{"formula": "Ba2VAsO7", "sg": "P-1", "case": "random alloy", "xc": "r²SCAN", "mixing energy [meV/atom]": -1.1, "interaction parameter [eV per shared site]": -0.025, "density [g/cm³]": 4.68, "volume above Vegard's law [%]": 0.1}
{"formula": "SnSb2Te4", "sg": "R-3m, no. 166", "case": "V_Sb, growth conditions giving the lowest defect formation energy", "xc": "r²SCAN+rVV10 with HSE06 band edges", "formation energy with Fermi level in mid gap [eV]": -0.42}
{"formula": "BaSi(PO4)2", "sg": "C2/m", "case": "As on Si's site, in the growth that favours it most", "xc": "r²SCAN with HSE06 band edges", "formation energy with Fermi level at valence band top (charge +1) [eV]": -2.29, "formation energy with Fermi level at valence band top (charge 0) [eV]": 1.27, "formation energy with Fermi level at valence band top (charge -1) [eV]": 5.01, "formation energy with Fermi level at valence band top (charge -2) [eV]": 11.08, "formation energy with Fermi level at valence band top (charge -3) [eV]": 17.20}
{"formula": "hexagonal InGaO3", "sg": "P6_3/mmc, no. 194", "case": "Si_Ga", "xc": "r²SCAN with HSE06 band edges", "transition level above valence band (+1/0) [eV]": 3.25, "transition level below conduction band (+1/0) [eV]": 0.02}
{"formula": "2H-WSe2", "case": "nearest-neighbor Nb_W–N_Se pair", "xc": "r²SCAN", "transition level above valence band (0/-1) [eV]": 0.26, "transition level above valence band (-1/-2) [eV]": 0.68}
{"formula": "zinc-blende AlAs", "sg": "F-43m, no. 216", "case": "Ti_Al", "xc": "HSE", "emission width at 300 K (electron capture at charge +1) [eV]": 0.25}
{"formula": "Zn4V2O9", "sg": "P2_1, no. 4", "case": "antisite vanadium on the zinc sublattice, on the 2a site, fractional coordinates 0.28, 0.7, 0.39", "xc": "HSE", "transition level above valence band (+3/+2) [eV]": 1.50, "transition level below conduction band (+3/+2) [eV]": 2.49, "transition level above valence band (+2/+1) [eV]": 2.10, "transition level below conduction band (+2/+1) [eV]": 1.90, "transition level above valence band (+1/0) [eV]": 2.90, "transition level below conduction band (+1/0) [eV]": 1.09}
{"formula": "Be2Ge2As3P", "sg": "C2", "case": "(11-1) surface, ending in As over BeGe, from the bulk band edges", "xc": "r²SCAN", "ionization energy [eV]": 5.17}
{"formula": "HfI4", "sg": "C2/c, no. 15", "case": "Hf_i", "xc": "DD-RSH-CAM", "transition level above valence band (+4/+3) [eV]": 0.74, "transition level below conduction band (+4/+3) [eV]": 2.85, "transition level above valence band (+3/+2) [eV]": 1.27, "transition level below conduction band (+3/+2) [eV]": 2.32, "transition level above valence band (+2/+1) [eV]": 1.98, "transition level below conduction band (+2/+1) [eV]": 1.61}
{"formula": "MnNbVSe4", "sg": "Cm, no. 8", "case": "(001) surface plane, top layer Se, then MnSe", "xc": "r²SCAN", "work function [eV]": 5.17}
{"formula": "Ba3W2O9", "sg": "R-3c, no. 167", "case": "C_O, site (-0.0, 0.16, 0.09), multiplicity 36, Wyckoff letter f", "xc": "r²SCAN with HSE06 band edges", "remark": "further charges may be stable", "transition level above valence band (+2/-1) [eV]": 3.02, "transition level below conduction band (+2/-1) [eV]": 1.99, "transition level above valence band (-1/-2) [eV]": 3.03, "transition level below conduction band (-1/-2) [eV]": 1.98}
{"formula": "ZrPt3Al2", "sg": "P6_3/mmc, no. 194", "case": "(10-14) surface plane, top layer Al, then Pt", "xc": "r²SCAN", "tensile surface stress averaged over directions [N/m]": 2.6}
{"formula": "anatase TiO2", "sg": "I41/amd", "xc": "r²SCAN", "volume [Å³/atom]": 11.4, "measured": "volume 11.37 Å³/atom (298 K, diffraction)"}
{"formula": "Ca3As4", "sg": "Fdd2, no. 43", "case": "(101) surface plane, top layer As, then As and Ca", "xc": "r²SCAN+rVV10", "work function [eV]": 4.13}
{"formula": "B1 BaO", "case": "N_O", "xc": "HSE", "transition level above valence band (0/-1) [eV]": 2.17, "transition level below conduction band (0/-1) [eV]": 1.15}
{"formula": "Bi5Nb2O12", "sg": "C2/m, no. 12", "case": "(10-1) surface plane, top layer O, then O and Bi", "xc": "r²SCAN", "outer atoms move out from slab middle (O) [Å]": -0.05}
{"formula": "Zr6C3N2", "sg": "C2/m", "case": "(10-1) surface, ending in Zr over Zr4C3N2", "xc": "r²SCAN", "surface energy [J/m2]": 1.81}
{"formula": "21R-SiC", "case": "Ni_Si, on the 3a site, fractional coordinates 0, 0, 0.24", "xc": "r²SCAN with HSE06 band edges", "transition level above valence band (-1/-2) [eV]": 2.63, "transition level below conduction band (-1/-2) [eV]": 0.10}
{"formula": "zinc-blende GaAs", "sg": "F-43m, no. 216", "case": "nearest-neighbor Te_As–In_Ga pair", "xc": "r²SCAN", "lowest energy found relative to the nearest pair (charge +1, 4.7 Å apart) [eV]": -0.01}
{"formula": "BaSr2V2O8", "sg": "R-3m", "case": "(10-11) surface, ending in half a plane of Ba over Sr", "xc": "r²SCAN", "surface energy [J/m2]": 0.74}
{"formula": "Ag2ZnSiS4", "sg": "Pc", "case": "Si on Zn's site, in the growth that favours it most", "xc": "r²SCAN with HSE06 band edges", "remark": "further charges may be stable", "formation energy with Fermi level at valence band top (charge +2) [eV]": -0.84, "formation energy with Fermi level at valence band top (charge +1) [eV]": 0.93, "formation energy with Fermi level at valence band top (charge 0) [eV]": 2.03}
{"formula": "tetragonal scheelite BiVO4", "sg": "I41/a", "case": "interstitial Bi", "xc": "r²SCAN with HSE06 band edges", "transition level above valence band (+3/+2) [eV]": 2.54, "transition level below conduction band (+3/+2) [eV]": 0.75}
{"formula": "Cu2InAlS4", "sg": "I-42m", "case": "S vacancy, in the growth that favours it most", "xc": "r²SCAN with HSE06 band edges", "remark": "further charges may be stable", "formation energy with Fermi level at valence band top (charge 0) [eV]": 1.73}
{"formula": "Sr2La2Cr3MoO12", "sg": "C2/m", "xc": "r²SCAN+U", "energy above hull [meV/atom]": 6, "density [g/cm³]": 6.25}
{"formula": "LiBeP", "sg": "P4/nmm, no. 129", "case": "electron trapped by its own lattice distortion", "xc": "r²SCAN", "remark": "no self-trapped carrier was found", "trapping energy [eV]": 0.00}
{"formula": "SnNb2O6", "sg": "C2/c, no. 15", "case": "H_i, growth conditions giving the lowest defect formation energy", "xc": "r²SCAN with HSE06 band edges", "formation energy with Fermi level at valence band top (charge +1) [eV]": -0.48, "formation energy with Fermi level at valence band top (charge -1) [eV]": 3.98}
{"formula": "gamma-BiB3O6", "case": "V_Bi", "xc": "r²SCAN with HSE06 band edges", "unpaired electrons (charge -2)": 1, "unpaired electrons (charge -3)": 0.00}
{"formula": "eta-Ta2N3", "sg": "Pnma, no. 62", "case": "isolated Te impurity", "xc": "r²SCAN", "remark": "it replaces Ta; Another defect let the crystal relax to a form that is 3 meV per atom lower, so the crystal may be unstable, though in a metal so small a gain may come from the sampling of k-points; with a chemical potential of -1.7 eV for the replaced atom", "heat of solution from its element [eV]": 5.84}
{"formula": "BaSeF", "sg": "C2/m, no. 12", "case": "(111) surface plane, top layer Se, then F, from the bulk band edges", "xc": "HSE", "electron affinity [eV]": 2.03}
{"formula": "ZnSnSb0.5As1.5", "sg": "I-42d, no. 122", "case": "randomly substituted solid solution", "xc": "r²SCAN+rVV10", "mean nearest neighbour distances (Zn–Sb) [Å]": 2.61, "mean nearest neighbour distances (Zn–As) [Å]": 2.46, "mean nearest neighbour distances (Sn–Sb) [Å]": 2.78, "mean nearest neighbour distances (Sn–As) [Å]": 2.63}
{"formula": "WSeS", "sg": "P-3m1, no. 164", "case": "H_i", "xc": "r²SCAN+rVV10 with HSE06 band edges", "unpaired electrons (charge +1)": 0.00, "unpaired electrons (charge 0)": 1, "unpaired electrons (charge -1)": 0.00}
{"formula": "Cu2MgSiS4", "sg": "Pmn21", "case": "Cu vacancy, in the growth that favours it most", "xc": "r²SCAN with HSE06 band edges", "formation energy with Fermi level at valence band top (charge 0) [eV]": 1.35, "formation energy with Fermi level at valence band top (charge -1) [eV]": 1.56}